Computed values

Within PBE, VTiO4 in Cmmm, #65 is found to have an average DOS within approximately ±0.2 eV of the Fermi level of 0.467 states/eV per atom, a spin polarization near the Fermi level of 99.74 % and a max. atomic spin moment ms of 0.914 μ_B.
YBiSSe2 in R3m was studied in PET-OMat-S+D3(BJ) (machine-learned potential), where its bulk modulus B0 equals 31 GPa.
As measured, Sc2Si2O7 (C2/m) has a volume of 11.47 Å³/atom (diffraction). Within SevenNet-l3i5 (machine-learned potential), thortveitite-type scandium disilicate is found to have a V/N of 11.8 Å³ per atom.
When Rb2PtCl6 (Fm-3m) is measured, the volume is 26.81 Å³/atom (diffraction). vacancy-ordered double perovskite rubidium hexachloroplatinate was studied in PBEsol, where its V/N equals 26.8 Å³ per atom.
Within PBEsol, ordered PdGe0.5Si0.5(100) in P21, #4 (9.9-Å-thick slab) is found to have a surface energy σ of 0.83 J/m2.
V2WHfO8 in Pmmm, #47 was studied in PBEsol, where its calculated energy gap equals 0.00 eV.
Within PBEsol, CdPb in P-6m2 is found to have a unit-cell parameter a of 3.380 Å, a unit-cell edge length c of 5.277 Å, a ρ_calc of 10.17 g/cm^3, an average nearest-neighbor distance ⟨dNN⟩ of 3.282 Å and a shortest interatomic distance of 3.282 Å.
A neutral oxygen-site vacancy in ZnLaPO in P4/nmm, #129 (biaxially strained by -2.4% in the (001) plane (ordered-cell indices), supercell of 32 atoms) was studied in WC (remark: doubtful), where its M_tot per cell equals 0.425 μ_B and its max. atomic spin moment ms equals 0.092 μ_B.
RuSeTe(100) in Pmn21, #31 (7.9-Å-thick slab) was studied in HSE06 (remark: doubtful: the step to a band edge, which was taken from another method's bands, may not hold here), where its ionisation energy equals 5.30 eV.
Within LDA, CoFe3(010) in Cmmm, #65 (4.0-Å-thick slab) is found to have a calculated energy gap of 0.00 eV.
Within PBEsol, Zn2MgO3 in Cm, #8 is found to have a unit-cell parameter a of 11.76 Å, a length of lattice vector b of 3.255 Å, a unit-cell edge length c of 7.634 Å and a cell angle beta (conventional cell) of 104.1 degrees.
NbVO4(110) in I41md, #109 (4.7-Å-thick slab) was studied in r2SCAN+rVV10, where its ionisation energy equals 5.64 eV.
When HgSe (F-43m) is measured, the ionisation energy is 5.8 eV (photoelectric threshold). Within r2SCAN+D3(BJ), the (110) facet of tiemannite (mercury selenide) (6.6-Å-thick slab) is found to have an ionisation energy of 5.46 eV.
A sheet of Sb4AsTe4Br was studied in PBE+D3(BJ) (remark: doubtful), where its electron affinity (EA) equals 4.51 eV.
Substitutional aluminum on the silicon site (site 6 of 7) in MoW3GeSi7 in Pm, #6 (with 7.14% aluminum) was studied in PBEsol, where its average DOS within approximately ±0.4 eV of the Fermi level equals 0.217 states/eV per atom.
Substitutional sulfur on the phosphorus site in Ca3PCl3 perovskite (1 of 4 replaced) was studied in PBEsol, where its calculated widest band gap in the vicinity of the Fermi level equals 1.835 eV and its calculated energy gap between occupied and unoccupied states equals 0.000 eV.
Within PBE, the (11-20) surface of In2AlP3 in P3m1 (8.1 Å film) is found to have a calculated energy gap of 1.41 eV.
The (001) surface of Pt2NiTe3 in C2/m (7.6 Å film) was studied in PBEsol, where its surface energy σ equals 0.65 J/m2.
PtRb2S2(100) in Immm, #71 (7.4-Å-thick slab) was studied in PBE, where its surface energy σ equals 0.80 J/m2.
cubic palladium diselenide(111) (3.6-Å-thick slab) was studied in r²SCAN (remark: doubtful: it includes the strain energy of another functional's geometry), where its surface energy σ equals 0.68 J/m2.
A (001)-oriented film of AgCa (~14 Å thick, outermost Ag replaced by Ga) was studied in PBEsol, where its average DOS within approximately ±0.2 eV of the Fermi level equals 0.633 states/eV per atom.
Within PBE, InTi4C2Sb(11-20) in P-6m2, #187 (4.8-Å-thick slab) is found to have an average DOS within approximately ±0.2 eV of the Fermi level of 0.706 states/eV per atom.
Within SCAN, monoclinic hafnia(010) (10.3-Å-thick slab) is found to have an ionisation energy of 3.84 eV.
ordered WGe0.75Si1.25 in Amm2, #38 was studied in PBEsol, where its average DOS within approximately ±0.4 eV of the Fermi level equals 0.173 states/eV per atom.
Within PBEsol, substitutional chlorine on the carbon site (site 2 of 3) in Ta4ZrC5 in R-3m, #166 (1 of 20 replaced) is found to have a ΔE_sub of 2.08 eV.
Rh2Co2NiPtAl6 in Imm2 was studied in PBEsol, where its V/N equals 12.6 Å³ per atom.
A neutral Te vacancy in WSTe in P-6m2 (24-atom cell, from the pure elements) was studied in PBE+D3(BJ), where its formation energy equals 1.84 eV.
Zn2Cd2Te3Se in R3m, #160 was studied in PW91, where its calculated energy gap equals 0.37 eV.
Within MACE-MPA-0 (machine-learned potential), a neutral Ti interstitial in TiPtSe2Te2 in Pm (24-atom cell, from the pure elements) (remark: doubtful: it includes the strain energy of another functional's geometry) is found to have a formation energy of -1.06 eV.
Ba4Si3GeO12 in P1, #1 was studied in MACE-MPA-0 (machine-learned potential), where its formation energy per atom equals -2.95 eV atom⁻¹.
In the lab, bulk MgSiAs2 (I-42d) shows an optical gap of 1.83 eV (at an unstated temperature). chalcopyrite magnesium silicon arsenide(110) in I-42d, #122 (8.4-Å-thick slab) was studied in HSEsol, where its calculated minimum direct energy gap equals 1.510 eV.
Within PBE+D3(BJ), a sheet of BiSbTe3 in R3m (3 layers) is found to have a calculated energy gap of 0.35 eV.